* HgMg3S4 [No. 215]: EV93 mean electronic relative permittivity 4.484, long-wavelength refractive index (mean over directions) 2.118, birefringence (extraordinary less ordinary index) 0.000
* SnAlAgTe4 [No. 82]: r²SCAN (remark: doubtful) mean electronic relative permittivity 9.337, long-wavelength refractive index (mean over directions) 3.056
* Zn3Mg2STe4 [No. 160]: GGA-PBEsol (remark: doubtful) mean electronic relative permittivity 7.316, mean lattice thermal conductivity at 300 K 2.125 W/(m K), lattice thermal conductivity across the c axis at 300 K 2.186 W/(m K), lattice thermal conductivity along the c axis at 300 K 2.003 W/(m K), mean lattice thermal conductivity at 300 K with a single isotope of each element 2.155 W/(m K), long-wavelength refractive index (mean over directions) 2.705
* CuAl3P2Se2 [P-4m2], +2% biaxial strain in the (001) plane, other dimensions held: GGA-PBEsol (remark: doubtful) mean electronic relative permittivity 8.422, long-wavelength refractive index (mean over directions) 2.902
* CuRbO [No. 139]: GGA-PBEsol (remark: doubtful) mean electronic relative permittivity 3.889, long-wavelength refractive index (mean over directions) 1.972
* AlIn3P4 [No. 121], -2.4% (100) biaxial strain: GGA-PBEsol (remark: doubtful) mean electronic relative permittivity 10.19, long-wavelength refractive index (mean over directions) 3.192
* calcium hafnate [No. 148]: r2SCAN+D3(BJ)-ATM mean electronic relative permittivity 3.694, long-wavelength refractive index (mean over directions) 1.922, birefringence (extraordinary less ordinary index) -0.106
* Ti2HfSiC4 [No. 156], -0.8% (0001) biaxial strain: r2SCAN+D3(BJ)-ATM (remark: doubtful) mean electronic relative permittivity 14.35, long-wavelength refractive index (mean over directions) 3.789
* AgYNa2I5Br [No. 1]: GGA-PBEsol mean electronic relative permittivity 3.986, long-wavelength refractive index (mean over directions) 1.996
* Al6As5Sb [No. 25]: GGA-PBEsol (remark: doubtful) mean electronic relative permittivity 10.04, mean lattice thermal conductivity at 300 K 34.89 W/(m K), mean lattice thermal conductivity at 300 K with a single isotope of each element 35.13 W/(m K), long-wavelength refractive index (mean over directions) 3.169
* Hg2LiBSe4 [No. 82], +1.5% (001) biaxial strain: r2SCAN+D3(BJ)-ATM (remark: doubtful) mean electronic relative permittivity 8.632, long-wavelength refractive index (mean over directions) 2.938
* IrLiTe2 [No. 166]: LDA (remark: doubtful) mean electronic relative permittivity 18.33, long-wavelength refractive index (mean over directions) 4.281
* NaRbTeCl6 [No. 149], -3.6% strain along the [1-100] axis, no transverse cell relaxation: r2SCAN+D3(BJ) mean electronic relative permittivity 2.921, long-wavelength refractive index (mean over directions) 1.709
* copper thiophosphate [No. 31], -0.8% (001) biaxial strain: r2SCAN+D4 mean electronic relative permittivity 8.668, long-wavelength refractive index (mean over directions) 2.944
* GaCdCuS3 [No. 8]: HLE16 mean electronic relative permittivity 5.226, long-wavelength refractive index (mean over directions) 2.286
* RbCuS [I4/mmm], started as I4/mmm: GGA-PBEsol mean electronic relative permittivity 3.547, long-wavelength refractive index (mean over directions) 1.883, birefringence (extraordinary less ordinary index) -0.239
* PdCaBaO4 [No. 10]: GGA-PBEsol (remark: doubtful) mean electronic relative permittivity 5.029, long-wavelength refractive index (mean over directions) 2.243
* B3 aluminum arsenide, uniaxially strained by +3% along [110]: AK13 mean electronic relative permittivity 7.419, long-wavelength refractive index (mean over directions) 2.724; vs observed: unstrained AlAs (F-43m): electronic permittivity 8.16; unstrained AlAs (zincblende, F-43m): refractive index 3.1 (300 K)
* yttrium indium oxide [No. 161]: GGA-PBEsol mean electronic relative permittivity 4.545, long-wavelength refractive index (mean over directions) 2.132, birefringence (extraordinary less ordinary index) -0.053
* Sc2YLa5O12 [No. 1]: GGA-PBEsol mean electronic relative permittivity 4.436, long-wavelength refractive index (mean over directions) 2.106
* PtCaBaO3 [No. 12]: GGA-PBEsol (remark: doubtful) mean electronic relative permittivity 6.580, long-wavelength refractive index (mean over directions) 2.565
* Al4GaN5 [No. 82]: r²SCAN mean electronic relative permittivity 4.466, long-wavelength refractive index (mean over directions) 2.113, birefringence (extraordinary less ordinary index) -0.001
* Al3As2Sb [No. 156]: GGA-PBEsol (remark: doubtful) mean electronic relative permittivity 10.69, long-wavelength refractive index (mean over directions) 3.270
* YIn2AlN4 [Pm]: GGA-PBEsol (remark: doubtful) mean electronic relative permittivity 7.081, long-wavelength refractive index (mean over directions) 2.661